[DFT-PBEsol] Hg2CuTi-type Ti2CoGe: lowest zone-centre optic mode frequency (negative when imaginary) = 179.0 cm-1
[HSE06+D3(BJ)] 1T-VSe2 (P-3m1), -2% uniaxial strain along [0001]: magnetization M = 0.3 μB/atom
[DFT-HSE06] Pt5InGa (#123): density of states within about 0.2 eV of the Fermi energy = 0.478 states/eV per atom
[rVV10] NbS2 (niobium disulfide) (#166), (0001) in-plane biaxial strain of -1%: density of states within about 0.2 eV of the Fermi energy = 0.621 states/eV per atom, average Fermi velocity = 4.208 10⁵ m/s, strain energy per atom = 2.087 meV/atom, half-trace of the in-plane stress tensor (compression negative) = -1.706 GPa
[DFT-HSE06] GaNbO4 (C2/m), +3% biaxial strain in the (010) plane: lowest zone-centre optic mode frequency (negative when imaginary) = 118.7 cm-1
[TM] K2PtSe2 (#36) (remark: doubtful): harmonic mean of the directional hole effective masses = 2.364 mₑ
[PET-MAD-S 1.6 (machine-learned potential)] Ru2IrZn6Pd3 (#65): formation enthalpy = -0.3 eV per atom
[DFT-PBEsol] Sc2PdRh (#123): mean ρ_0 × λ over crystal directions = 10.69 10⁻¹⁶ Ω m², in-plane ρλ product = 12.88 10⁻¹⁶ Ω m², ρλ product along [001] = 7.976 10⁻¹⁶ Ω m², Poisson's ratio (Voigt–Reuss–Hill average) = 0.352, longitudinal sound velocity v_l (polycrystalline) = 5.149 km/s, polycrystalline transverse sound velocity = 2.463 km/s
[DFT-PBEsol] LaPtGe3 (I4mm): bulk modulus B = 107 GPa
[HSE03] luzonite Cu3AsS4, +2% axial strain in the [100] direction (remark: doubtful): calculated electronic band gap = 0.9 eV [observed: unstrained Cu3AsS4 (I-42m): band gap 1.2 eV]
[DFT-PBEsol] LuScAsTe (R3m): Debye temperature (elastic) = 299.7 K
[DFT-r2SCAN] Ti2VC3 (#123): cell volume per atom = 10 Å^3/atom